First-principles data

* copper magnesium tin selenide (I-4): r²SCAN density 5.07 g/cm³, energy above competing phases 21 meV/atom, cohesive energy 3.47 eV/atom; vs observed: Cu2MgSnSe4 (tetragonal, I-42m): density = 5.188 g/cm³ (polycrystal, directly measured)
* Mg3SrSiN4 (I4_1/a): r2SCAN+U ΔSCF, scaled to measurement estimated energy of Ce³⁺'s lowest 4f-5d absorption 2.54 eV
* CaNiGe2 (calcium nickel germanide) (Cmcm), (110) slab, slab: large: r²SCAN adsorption energy of H by r2SCAN -0.06 eV, adsorption energy of S by r2SCAN -1.752 eV, adsorption energy of H less that of S by r2SCAN 1.69 eV
* B32 ZnLi: GGA-PBEsol volume 13.9 Å³/atom; vs observed: volume = 15.14 Å³/atom (diffraction)
* MoRh7Se36Cl24 (P1): r2SCAN+rVV10 bulk modulus 17 GPa
* neodymium hafnate pyrochlore: DD-RSH-CAM (remark: 4f levels left out) calculated band gap 6.73 eV; vs observed: band gap = 5.0 eV (single crystal, ultraviolet absorption)
* BeZnSi2N4 (I-4), S interstitial defect: the study of a defect (r2SCAN, against HSE06's band edges) defect's formation energy in mid-gap, under the growth that favours it 8.59 eV, interstitial's formation energy in mid-gap, from its element 6.81 eV
* ordered Mg0.25Hg0.75S (I-42m): HSE calculated least direct gap 1.34 eV, density 6.24 g/cm³, energy above competing phases 9 meV/atom
* NaIr2O6 (P-31m): r²SCAN net magnetic moment 0.00 μB/atom
* BaCa2O3 (barium calcium oxide) (P-3m1), Ag replacing Ca: the study of a defect (r2SCAN, against HSE06's band edges) defect's formation energy in mid-gap, under the growth that favours it 0.82 eV, defect's formation energy in mid-gap on its cheapest site, under the growth that favours it 0.82 eV
* KRu2Sb2 (potassium ruthenium antimonide) (I4/mmm), (001) slab: r2SCAN+rVV10 work function 2.06 eV
* RbMnGaF6 (rubidium manganese gallium fluoride) (P312), neutral Ga-site vacancy, Ga-rich: r²SCAN formation energy 4.30 eV
* Ca2Fe2O7 (Fd-3m): r2SCAN+U net magnetic moment 0.55 μB/atom
* Mo-Pd-Pt compound MoPd3Pt3 (P6_3/m): r²SCAN density 15.77 g/cm³, energy above competing phases -9 meV/atom, cohesive energy 5.20 eV/atom, states at Fermi level 0.65 per eV per atom
* Cs2CaH4 (cesium calcium hydride) (I4/mmm): r²SCAN formation energy -0.45 eV/atom
* Mg4TiN4 (magnesium titanium nitride) (P-1): r2SCAN (on a learned potential's structures, which DFT didn't relax again where its forces were small, with any size correction from that potential's own relaxations) migration barrier for interstitial Cu along the easiest path 1.107 eV